rev-vdW-DF2 gives a 2D form of CrPS₄ (No. 12) (1 layer) a calculated band-gap energy of 0.67 eV. As measured, bulk CrPS4 (C2/m) has an optical gap of 1.4 eV (optical absorption edge). HSE06 predicts that the (110) surface of diamond cubic Si (Fd-3m) (11.5 Å film, hydrogen-capped) has a calculated band-gap energy of 1.62 eV. Experiment gives Si (Fd-3m) a band gap of 1.14 eV (undoped). PBE+D3(BJ) gives a 2D form of ordered AlTe₀.₅Se₀.₅ (No. 160) (2 layers) a calculated band-gap energy of 1.34 eV. r2SCAN gives TaWN₂ (No. 44) a calculated band-gap energy of 0.00 eV.